Calculated properties

Formula, Space group, System, Method, Remark, Computed band gap [eV], measured
SrPdAs, P6_3/mmc, -, HISS, -, 0.0, -
Mg2HgZnSe4, I-42m, -, HSEsol, -, 2.1, -
TaMoSe3Te, Cm, "two-dimensional (2D) nanosheet, 2L", HSE06+D3(BJ), doubtful, 0.3, -
Ni2Pd4AgBi, P4/mmm, -, PBEsol+DMFT, -, 0.0, -
Li3Lu3Se5S, Cm, -, HSE06, -, 2.6, -
Cu2Bi2HfO4S2, Fmmm, -, r²SCAN, -, 0.8, -
LiBr, -, "(11-20) film, about 8 Å thick", HSE06, -, 6.2, -
Pd2NiSi4, C2/m, -, HSE06, -, 0.0, -
(110)-oriented CuBiSF2 surface, Cmcm, t_film = 3.7 Å, AM05, -, 2.3, -
(100)-oriented Co3PtPd2 surface, C2/m, t_film = 10.9 Å, HSE12s, -, 0.0, -
(11-20)-oriented CaLaPt4In2 surface, P-6m2, t_film = 11.5 Å, HSE06, -, 0.0, -
In2STe2, Imm2, -, HSE12, -, 2.2, -
Ni2B, Pnma, "(001) surface, 12.5 Å film", HSE06, -, 0.0, "bulk Ni2B (I4/mcm): band gap = 0 eV (metallic, no gap)"
(100)-oriented CoAg3Cu2 surface, C2/m, t_film = 12.3 Å, HSE12, -, 0.0, -
Mg2ZnO3, Ama2, "(010) surface, 4.0 Å film", LDA, -, 2.2, -
AuPO4, C2/c, -, r²SCAN, -, 2.2, -
(110)-oriented In2TeS surface, Pmn2_1, t_film = 9.4 Å, HSE06, doubtful, 1.3, -
VS2, Cmcm, -, rVV10, -, 0.0, -
CuTe2Se2, C2/c, -, HSE06, -, 0.0, -
(010)-oriented BaZnO2 surface, Pna2_1, t_film = 11.0 Å, HSE12, -, 3.8, -
(010)-oriented Ti3Ir2NiInAl2 surface, Amm2, t_film = 18.7 Å, HSE12s, -, 0.0, -
Cu2GeSe3, Cc, -, PBEsol, -, 0.0, "band gap = 0.81 eV (300 K, optical absorption edge)"
perovskite InCrO3, -, -, HISS, not the ground state, 4.0, -
TaAs2, I4/mmm, -, MS1, -, 0.0, -